Computed values

Sn3WO6 (R-3m) / r²SCAN / mean atomic volume 21 Å³ per atom
CaAuSb (P6_3/mmc) / r²SCAN / mean atomic volume 26 Å³ per atom; vs experiment: volume = 23.85 Å³/atom (diffraction)
MgHgO2 (P6_3/mmc) / r²SCAN / mean atomic volume 13 Å³ per atom
BeHfN2 (P3m1) / r²SCAN / mean atomic volume 10 Å³ per atom
Re4IrN (P-6m2) / r²SCAN / mean atomic volume 13 Å³ per atom
Se3S (C2) / r2SCAN+rVV10 / mean atomic volume 26 Å³ per atom
Ba7Ca8SnO16 (Pmn21) / r2SCAN0 / mean atomic volume 17 Å³ per atom
La3Cu4Sn4 (Immm) / r²SCAN / mean atomic volume 23 Å³ per atom
Na8Ba3SrMg4(PO4)8 (P-1) / r²SCAN / mean atomic volume 12 Å³ per atom
Ba3Bi2Al2O3 (R32) / r²SCAN / mean atomic volume 28 Å³ per atom
Ba3Hf3O6(BO3)2 (P-62m) / r²SCAN / mean atomic volume 14 Å³ per atom
NiAl3 (Cmcm) / r²SCAN / mean atomic volume 14 Å³ per atom